## CeZrNi₄ [F4̄3m]
PBEsol results
lattice parameter a: 6.973 Å
density ρ: 9.130 g/cc
mean NN distance: 2.602 Å
distance from zirconium to the closest atom in its first coordination shell: 2.890 Å
maximum first-shell Zr–neighbour separation r_max: 3.020 Å

## RuCo4Si10 [Immm], +0.75% biaxial strain in the (001) plane
PBE results
lattice parameter a: 3.835 Å
unit cell dimension b: 5.543 Å
unit-cell edge length c: 18.88 Å
density ρ: 5.112 g/cc
mean NN distance: 2.333 Å
distance from cobalt to the closest atom in its first coordination shell: 2.322 Å

## CoNi3Sn4 [R3]
PBE results
lattice parameter a: 7.164 Å
unit-cell edge length c: 8.809 Å
density ρ: 9.031 g/cc
mean NN distance: 2.649 Å

## indium(III) nitride (InN) [F4̄3m], (111) in-plane biaxial strain of +2%
PBE results
lattice parameter a: 5.086 Å
density ρ: 6.508 g/cc
mean NN distance: 2.188 Å
distance from indium to the closest atom in its first coordination shell: 2.188 Å
maximum first-shell In–neighbour separation r_max: 2.208 Å
(111) out-of-plane strain: -1.213 %
expt.: unstrained InN (cubic, F-43m): a = 4.98 Å (300 K), density 6.97 g/cm³ (X-ray)

## YHfC₄ [Pmmm], (001) in-plane biaxial strain of -1%
PBEsol results
lattice parameter a: 2.706 Å
unit cell dimension b: 3.578 Å
unit-cell edge length c: 6.138 Å
density ρ: 8.813 g/cc
mean NN distance: 1.883 Å
distance from yttrium to the closest atom in its first coordination shell: 2.706 Å

## InSn [Cmme]
PBE results
lattice parameter a: 4.571 Å
unit cell dimension b: 4.639 Å
unit-cell edge length c: 10.54 Å
density ρ: 6.937 g/cc
mean NN distance: 3.256 Å
shortest distance between tin and a neighbouring atom: 3.256 Å

## HfSnS₂Se₂ [P3m1]
r2SCAN+D3(BJ) results
lattice parameter a: 3.715 Å
unit-cell edge length c: 12.15 Å
density ρ: 5.936 g/cc
mean NN distance: 2.603 Å

## Al2NP [R-3m]
PBE results
lattice parameter a: 3.165 Å
unit-cell edge length c: 16.68 Å
density ρ: 3.406 g/cc
mean NN distance: 2.235 Å

## Li₄SnSiP₄ [Amm2], under an applied pressure of 6 GPa
PBEsol results
lattice parameter a: 9.848 Å
unit cell dimension b: 3.111 Å
unit-cell edge length c: 10.54 Å
density ρ: 3.071 g/cc
mean NN distance: 2.339 Å
distance from lithium to the closest atom in its first coordination shell: 2.307 Å

## CsCoB₃F₁₂ [Cm]
PBE+U results
lattice parameter a: 8.465 Å
unit cell dimension b: 9.538 Å
unit-cell edge length c: 6.493 Å
∠(a, c) of the conventional cell: 90.30 °

## MgCo₆Ge₆ [P6/mmm], (0001) in-plane biaxial strain of +1.5%
PBEsol results
lattice parameter a: 5.068 Å
unit-cell edge length c: 7.577 Å
density ρ: 8.017 g/cc
mean NN distance: 2.416 Å
distance from germanium to the closest atom in its first coordination shell: 2.393 Å
maximum first-shell Ge–neighbour separation r_max: 2.619 Å
expt.: unstrained MgCo6Ge6 (P6/mmm): a = 5.071, c = 7.745 Å (diffraction)

## HfZrTi2O8 [Pmm2], +1.2% uniaxial strain along [001]
PBEsol results
lattice parameter a: 3.859 Å
unit cell dimension b: 3.876 Å
unit-cell edge length c: 10.22 Å
density ρ: 5.362 g/cc
mean NN distance: 1.982 Å
distance from oxygen to the closest atom in its first coordination shell: 1.942 Å

## silicon dioxide (SiO₂) [Pna2₁]
PBEsol results
lattice parameter a: 5.104 Å
unit cell dimension b: 7.068 Å
unit-cell edge length c: 5.059 Å
density ρ: 2.187 g/cc
mean NN distance: 1.620 Å
shortest distance between silicon and a neighbouring atom: 1.619 Å
expt.: SiO2 (amorphous, fused quartz): density 2200 kg/m³ (298 K)

## RbKFeF5 [C2/m]
PBE+U results
lattice parameter a: 13.61 Å
unit cell dimension b: 5.896 Å
unit-cell edge length c: 7.542 Å
∠(a, c) of the conventional cell: 117.2 °

## FePtNi [P3m1], +1% biaxial strain in the (0001) plane
PBEsol results
lattice parameter a: 2.667 Å
unit-cell edge length c: 6.205 Å
density ρ: 13.45 g/cc
mean NN distance: 2.507 Å
distance from platinum to the closest atom in its first coordination shell: 2.637 Å
maximum first-shell Pt–neighbour separation r_max: 2.667 Å

## HfV₄C₃ [P6₃/mmc]
r2SCAN results
lattice parameter a: 2.942 Å
unit-cell edge length c: 23.86 Å
density ρ: 7.768 g/cc
mean NN distance: 2.152 Å
distance from carbon to the closest atom in its first coordination shell: 2.001 Å
maximum first-shell C–neighbour separation r_max: 2.095 Å

## Al₃B₅N₈ [P3m1]
PBE+D3(BJ) results
lattice parameter a: 2.619 Å
unit-cell edge length c: 26.22 Å
density ρ: 2.635 g/cc
mean NN distance: 1.634 Å

## ordered Sn₀.₂₅Ge₀.₅Si₀.₂₅ [Cm]
PBE results
lattice parameter a: 13.84 Å
unit cell dimension b: 4.180 Å
unit-cell edge length c: 7.247 Å
density ρ: 4.698 g/cc
mean NN distance: 2.505 Å
∠(a, c) of the conventional cell: 99.95 °

## cadmium sulphide (CdS) [P6₃mc]
PBEsol results
lattice parameter a: 4.129 Å
unit-cell edge length c: 26.94 Å
density ρ: 4.825 g/cc
mean NN distance: 2.527 Å
expt.: CdS (hexagonal, P63mc): density 4.8 g/cm³

## Ti₂WAl₉ [P4/mmm], uniaxially strained by -1.6% along [001]
PBEsol results
lattice parameter a: 3.982 Å
unit-cell edge length c: 11.51 Å
density ρ: 4.755 g/cc
mean NN distance: 2.744 Å
distance from aluminum to the closest atom in its first coordination shell: 2.718 Å
maximum first-shell Al–neighbour separation r_max: 2.816 Å

## BFO (BiFeO₃) [R3c]
PBEsol results
remark: not the ground state
lattice parameter a: 5.460 Å
unit-cell edge length c: 13.37 Å
density ρ: 9.031 g/cc
mean NN distance: 2.031 Å
distance from bismuth to the closest atom in its first coordination shell: 2.375 Å
maximum first-shell Bi–neighbour separation r_max: 2.432 Å
expt.: a = 5.581, c = 13.876 Å (rhombohedral perovskite, powder, calcined at 800 C, multiphase sample, XRD Rietveld), density 8.33 g/cm³ (rhombohedral R3c, powder, X-ray density, XRD Rietveld)

## WMoS4, sheet, +0.75% uniaxial strain in its plane, at right angles to a shortest lattice vector
PBE results
lattice parameter a: 3.184 Å
unit cell dimension b: 5.569 Å
mean NN distance: 2.418 Å
thickness between the outermost atoms: 3.127 Å
distance from sulfur to the closest atom in its first coordination shell: 2.416 Å
maximum first-shell S–neighbour separation r_max: 2.430 Å

## hexagonal diamond (carbon)
PBEsol results
lattice parameter a: 2.501 Å
unit-cell edge length c: 4.164 Å
density ρ: 3.537 g/cc
mean NN distance: 1.536 Å
distance from carbon to the closest atom in its first coordination shell: 1.536 Å
maximum first-shell C–neighbour separation r_max: 1.559 Å
expt.: a = 2.518, c = 4.178 Å (polycrystal, XRD); C (phase not stated): density 3.52 g/cm³ (single crystal, 298 K, listed as crystal)

## MgCdSn2O6 [Cm], -3% uniaxial strain along [100]
PBE results
lattice parameter a: 11.46 Å
unit cell dimension b: 3.274 Å
unit-cell edge length c: 7.486 Å
density ρ: 5.780 g/cc
mean NN distance: 2.052 Å
distance from oxygen to the closest atom in its first coordination shell: 1.991 Å

## CdGeAs4P2 [P-6m2]
PBEsol results
lattice parameter a: 3.600 Å
unit-cell edge length c: 13.30 Å
density ρ: 6.081 g/cc
mean NN distance: 2.601 Å
distance from germanium to the closest atom in its first coordination shell: 2.686 Å
maximum first-shell Ge–neighbour separation r_max: 2.686 Å

## Pb5ZrMn4O15 [Pmm2]
PBE+U results
lattice parameter a: 3.898 Å
unit cell dimension b: 19.36 Å
unit-cell edge length c: 4.375 Å

## rutile-type iridium dioxide
PBE results
lattice parameter a: 4.540 Å
unit-cell edge length c: 3.189 Å
density ρ: 11.33 g/cc
mean NN distance: 1.981 Å
distance from oxygen to the closest atom in its first coordination shell: 1.981 Å
maximum first-shell O–neighbour separation r_max: 2.014 Å
expt.: a = 4.499, c = 3.155 Å (rutile), density 11.72 g/cm³ (tetragonal)

## PtNiGeSi [Pmc21], +2% uniaxial strain along [001]
PBEsol results
lattice parameter a: 3.477 Å
unit cell dimension b: 5.878 Å
unit-cell edge length c: 5.525 Å
density ρ: 10.43 g/cc
mean NN distance: 2.342 Å
distance from platinum to the closest atom in its first coordination shell: 2.363 Å

## CuIn2GeO6 [P-6m2], +1.2% biaxial strain in the (0001) plane
r2SCAN results
lattice parameter a: 3.478 Å
unit-cell edge length c: 11.29 Å
density ρ: 6.482 g/cc
mean NN distance: 1.946 Å
distance from oxygen to the closest atom in its first coordination shell: 1.791 Å
maximum first-shell O–neighbour separation r_max: 2.112 Å

## TiHfCN [R3m], uniaxially strained by +2.4% along [11̄00]
PBE results
lattice parameter a: 3.210 Å
unit-cell edge length c: 15.33 Å
density ρ: 9.324 g/cc
mean NN distance: 2.209 Å
distance from titanium to the closest atom in its first coordination shell: 2.182 Å
maximum first-shell Ti–neighbour separation r_max: 2.265 Å

## Pb₂FeBiO₆ [Fm3̄m], under an applied pressure of 7.5 GPa
PBEsol results
remark: not the ground state
lattice parameter a: 8.000 Å
density ρ: 10.06 g/cc
mean NN distance: 2.069 Å
distance from bismuth to the closest atom in its first coordination shell: 2.163 Å
maximum first-shell Bi–neighbour separation r_max: 2.163 Å
dilatation ΔV/V: -4.941 %

## RuRh [C2]
r2SCAN results
lattice parameter a: 8.125 Å
unit cell dimension b: 4.690 Å
unit-cell edge length c: 5.071 Å
density ρ: 12.41 g/cc
mean NN distance: 2.648 Å
∠(a, c) of the conventional cell: 122.1 °